Simulation summary

ReMoS2Se2 in No. 187 by optB86b-vdW => electronic density of states near the Fermi level (within about 0.2 eV) 0.396 states/eV per atom
Al6NP3Sb2 in P3m1 by LDA => electronic density of states near the Fermi level (within about 0.4 eV) 0.093 states/eV per atom
Eu3SrO4 in No. 221, in the BaEu3O4 lattice by PBE => electronic density of states near the Fermi level (within about 0.2 eV) 0.525 states/eV per atom, degree of spin polarisation around E_F 90.20 %, G_VRH 51.58 GPa, Hill Young's modulus E_H 123.3 GPa, single-crystal elastic constant C11 130.3 GPa, single-crystal elastic constant C12 35.95 GPa
HgGa3 in P63/mmc by PBEsol => atomic volume 19 Å³ per atom
TiBaTe2H2 in No. 25 by PBE (remark: doubtful: the gap is so narrow that the bands may be inverted) => CBM effective mass 0.61 mₑ
InCu2ScO4 in No. 12, +1.5% uniaxial deformation along [001], cell otherwise fixed by PBEsol => ΔE vs. the undeformed cell 1.416 meV per atom, applied uniaxial stress (σ > 0 for tension) 2.657 GPa
chromium(III) bromide, 2D sheet, biaxially strained in plane by +1% by optB86b-vdW => magnetic moment per atom 0.8 Bohr magnetons per atom
BiSbTe3, sheet, +0.8% biaxial strain in its plane by LDA => electron affinity 4.7 eV
ordered Ge0.25Si0.75O2 in No. 150 by r2SCAN => ΔE vs. P3 order 0.029 meV per atom
ordered PbZr0.5Hf0.5O3 in No. 123 by PBE (remark: doubtful) => CBM effective mass 0.27 mₑ
WVO5 in No. 31, at 6 GPa by TPSS => calculated E_g 0.0 eV
tetragonal zirconium dioxide by RPBE (remark: doubtful: it includes the strain energy of another functional's geometry) => ΔH_f -3.2 eV/atom; vs measured: ZrO2 (baddeleyite, P21/c): formation enthalpy -258.2 kcal/mol
Sc2MnS4Cl2 in I4/mmm by PW91 => calculated E_g 0.0 eV
V2CO2, 2D sheet by PBEsol => E_vac − E_F 6.6 eV
SrFCl in P4/nmm by MS2 => calculated E_g 6.4 eV
ordered MgGe0.5Si0.5N2 in No. 7 by PBEsol => ΔH_f -1.0 eV/atom
TiO2-II in Pbcn, -2.4% biaxial strain in the (010) plane by PBEsol => atomic volume 10 Å³ per atom; vs measured: unstrained TiO2 (P42/mnm): volume 10.41 Å³/atom (diffraction)
Ni2LaSi2 in No. 139 by WC => calculated E_g 0.0 eV
ordered Hf0.5Zr0.5O2 in No. 119 by PBEsol => static ε_r 15; vs measured: Hf0.5Zr0.5O2 (ferroelectric orthorhombic, Pca21): static permittivity 40 (film, 10 nm, C-V measurement)
VZrS2Se2 in No. 164 by PBEsol => electronic density of states near the Fermi level (within about 0.2 eV) 0.423 states/eV per atom, degree of spin polarisation around E_F 60.47 %, largest local magnetic moment (spin contribution) 1.144 Bohr magnetons
wurtzite indium(III) antimonide in No. 186, +1% (10-10) biaxial strain by PET-MAD-S 1.6 (machine-learned potential) => ΔE vs. the undeformed cell 1.957 meV per atom, half-trace of the in-plane stress tensor (compression negative) 0.842 GPa
ordered Sn0.5Si0.5C in No. 156, P3m1 ordering, 25% unlike pairs by PBE => theoretical density 5.301 g/cm^3, mean nearest-neighbor separation 1.985 Å, unit-cell edge length a 3.347 Å, c lattice constant 22.06 Å
NaI in Fm-3m, -1.2% biaxial strain in the (001) plane by PBEsol => atomic volume 32 Å³ per atom; vs measured: unstrained NaI (Fm-3m): volume 33.90 Å³/atom (diffraction)
RuHfPb2O6 in No. 225 by PBEsol => theoretical density 10.16 g/cm^3, mean nearest-neighbor separation 2.146 Å, unit-cell edge length a 8.024 Å, average distance from the Ru site to its 6 nearest neighbors 1.963 Å
ordered Mg0.2Cd0.2Zn0.6Se in No. 160 by PBEsol => calculated lowest direct bandgap 0.915 eV
SbVSe4 in No. 187, +2% (0001) biaxial strain by LDA => magnetic moment per atom 0.1 Bohr magnetons per atom
Ge2Al2Se5 in No. 164 by r2SCAN (remark: doubtful) => electronic density of states near the Fermi level (within about 0.2 eV) 0.030 states/eV per atom
InCuPCl in No. 24, -1% (001) biaxial strain by PBEsol (remark: doubtful) => strain perpendicular to the (001) plane 1.366 %
ordered CuGa0.5Al0.5O2 in No. 164 by PBEsol => unit-cell edge length a 2.912 Å, c lattice constant 11.37 Å, theoretical density 5.726 g/cm^3, mean nearest-neighbor separation 1.875 Å, shortest O–X distance (X in the first shell) 1.848 Å, longest center-to-vertex distance in the O coordination polyhedron 1.974 Å
ordered In0.5Ga0.25Al0.25P in No. 156 by PET-OMat-S (machine-learned potential) => bulk modulus 67 GPa
PbAl2HfO6 in P4/mmm by LDA => atomic volume 10 Å³ per atom
6H-zinc(II) selenide, ε_[1-100] = +1.5%, uniaxial by WC => calculated lowest direct bandgap 1.159 eV; vs measured: unstrained ZnSe (F-43m): band gap 2.8 eV (0 K)